DFT results

- TlF [Fm-3m], nonmagnetic calculation: r2SCAN+U volume per atom 22 Å³/atom; vs experimental value: TlF (Pma2): volume = 21.63 Å³/atom (diffraction)
- Y3LaO6 [R-3m]: r2SCAN volume per atom 15 Å³/atom
- TaLaBa2O6 [R-3]: r2SCAN volume per atom 16 Å³/atom
- Au2MgY [Fm-3m]: PBE G-modulus 18 GPa, elastic modulus (E) 50 GPa
- BeZnSe2 [I-42d]: r2SCAN CBM effective mass 0.22 m0
- Li2TcO3 [C2/m]: r2SCAN ρ_calc 4.96 g/cm³, ΔE vs. competing phases -68 meV atom⁻¹, cohesive energy 4.99 eV atom⁻¹
- defect chalcopyrite Ga2HgS4: r2SCAN ρ_calc 4.85 g/cm³, ΔE vs. competing phases -30 meV atom⁻¹; vs experimental value: density = 5 g/cm³ (defect chalcopyrite)
- NaCaBi [F-43m]: r2SCAN+rVV10 volume per atom 34 Å³/atom
- defect chalcopyrite CdAl2Se4 [I-4]: HSE06 computed E_g (direct) 3.13 eV; vs experimental value: band gap = 3.07 eV (single crystal, 85 K, transmittance and reflectance)
- PdNaRbH2 [Cmcm]: r2SCAN ρ_calc 3.75 g/cm³, ΔE vs. competing phases 35 meV atom⁻¹, cohesive energy 2.39 eV atom⁻¹
- AgNi3As2Se2 [P-3m1], nonmagnetic calculation: r2SCAN volume per atom 16 Å³/atom
- FeLaH3 [Pm-3m]: r2SCAN net magnetization 0.0 μ_B/atom
- Ga4CuNi2 [P4/mmm]: r2SCAN volume per atom 13 Å³/atom
- MoS2 [P31m]: PBE net magnetization 0.0 μ_B/atom
- WAg2S4 [P-42c]: r2SCAN volume per atom 29 Å³/atom
- AlAgAsCl7 [P63mc]: r2SCAN ρ_calc 2.56 g/cm³, ΔE vs. competing phases 35 meV atom⁻¹, cohesive energy 3.00 eV atom⁻¹
- Th2AcP2 [I41/amd]: r2SCAN formation energy per atom -1.2 eV atom⁻¹
- RuMnLaO6 [P312]: r2SCAN+U ρ_calc 5.61 g/cm³, ΔE vs. competing phases -45 meV atom⁻¹
- BaCeO3 [Cmcm]: r2SCAN volume per atom 17 Å³/atom; vs experimental value: BaCeO3 (Pnma): volume = 17.02 Å³/atom (298 K, diffraction)
- TlKTeCl6 [P312], start: HSE06: derived from G₀W₀@HSE06 E_g(G0W0) − E_g(HSE06) 1.28 eV
- Mn7Cs2As4Te2 [Pmm2]: r2SCAN+rVV10 volume per atom 26 Å³/atom
- IrOsYSi [F-43m]: r2SCAN+rVV10 net magnetization 0.0 μ_B/atom
- Bi2Mg2Sr2O [I4/mmm], nonmagnetic calculation: r2SCAN+rVV10 volume per atom 25 Å³/atom
- TaHf2LuO8 [P1]: GW (G₀W₀@r2SCAN) computed band gap 6.2 eV